Calculated properties

hexagonal Cr2SbBi in P-6m2, no. 187 / PET-OMat-S (machine-learned potential) / polycrystalline shear modulus in the Voigt-Reuss-Hill approximation 36.79 GPa / polycrystalline Young's modulus (Hill) 93.59 GPa / C11 104.3 GPa / C12 50.28 GPa / C13 53.98 GPa / C33 91.59 GPa
monoclinic Te11Se in C2, no. 5, -2% equibiaxial strain in (001) / PBEsol / first-shell Te bond distance (max.) 2.921 Å / out-of-plane strain ε⊥ for the (001) orientation 2.948 %
trigonal Cu2AuI3 in P3m1, no. 156 / HSE03 / calculated bandgap 1.57 eV
ordered In0.75Ga0.25Se0.75S0.25, 2D slab, ε_biax = -1.2% in plane / revPBE+D3(BJ) / calculated bandgap 2.00 eV
γ-magnesium hydride in Pbcn, no. 60, +2% equibiaxial strain in (001) / PBEsol / hole effective mass (harmonic mean over directions) 0.934 mₑ / strain energy 2.118 meV per atom / mean biaxial stress (tension positive) 1.889 GPa
tetragonal Al2NiCo in P4/mmm, no. 123, +1% equibiaxial strain in (001) / PET-OMat-S (machine-learned potential) / volume per atom 11.9 Å³/atom
trigonal AlGa2P3 in P3m1, no. 156 / LDA (remark: without LO-TO splitting) / highest optical phonon frequency at Γ 446 1/cm
orthorhombic tantalum(V) oxide in Cmmm, no. 65 / HSEsol / calculated minimum direct energy gap 4.069 eV; vs experiment: Ta2O5 (Amm2): band gap = 4.0 eV (powder, diffuse reflectance)
BaSnO3 in Imma, on the lattice of BaPbO3 / PBEsol / calculated bandgap 0.16 eV; vs experiment: unstrained BaSnO3 (perovskite, Pm-3m): band gap = 3.1 eV
monoclinic HfGe2Si3N8 in C2, no. 5, -3% equibiaxial strain in (001) / r2SCAN / volume per atom 10.4 Å³/atom
orthorhombic ordered Ga0.75Al0.25As0.5Sb0.5 in Pmm2, no. 25 / SevenNet-0 (machine-learned potential) / bulk modulus K 48 GPa
SiGe3 in P-4m2 / LDA / lowest zone-centre optic mode frequency (negative when imaginary) 88.75 1/cm
trigonal Zr2HfS5Se in P3m1, no. 156, [1-100], [11-20] shear strain component = +4.5% / PBE+D3(BJ) / average nearest-neighbour interatomic distance 2.547 Å / minimum first-shell coordination distance d_min of Hf 2.526 Å / first-shell Hf bond distance (max.) 2.566 Å
Ru3Ni2 in Immm / PBE / volume per atom 12.8 Å³/atom
orthorhombic Sn3Cu2AuNi6 in Immm, no. 71, +1% equibiaxial strain in (100) / PBEsol / cell length a 3.980 Å / unit cell dimension b 6.640 Å / cell length c 12.21 Å / mass density 10.63 g/cc / average nearest-neighbour interatomic distance 2.556 Å / minimum first-shell coordination distance d_min of Cu 2.562 Å
rhombohedral SrSb2Fe2O7 in R32, no. 155 / r2SCAN / magnetic moment per atom 0.00 μB per atom
rhombohedral WSeTe in R3m, no. 160 / LDA / calculated bandgap 0.75 eV
hexagonal AlB3N2P2 in P-6m2, no. 187 / GFN1-xTB (tight binding) (remark: doubtful: it relaxed to a cell whose proportions differ from the given one's by over 8%; without LO-TO splitting) / highest optical phonon frequency at Γ 879 1/cm
Ba3Al2Si2 in Immm, +0.5% biaxial strain in the (001) plane / r2SCAN / density of states within about 0.2 eV of the Fermi energy 0.391 states/eV per atom / strain energy 0.296 meV per atom / mean biaxial stress (tension positive) 0.398 GPa
tetragonal PtSmSi3 in I4mm, no. 107, -1.5% equibiaxial strain in (001) / PBE / magnetic moment per atom 1.13 μB per atom
In2GaPAs2 in P3m1, +1% uniaxial strain along [0001] / SevenNet-l3i5 (machine-learned potential) / volume per atom 26.8 Å³/atom
trigonal Mg2AsCl in P3m1, no. 156, +1.2% equibiaxial strain in (0001) / PBEsol / volume per atom 23.3 Å³/atom
AgCu2Al in F-43m / PBE / volume per atom 14.2 Å³/atom
monoclinic NbHf3Se8 in C2/m, no. 12 / PET-MAD-S 1.6 (machine-learned potential) / bulk modulus K 55 GPa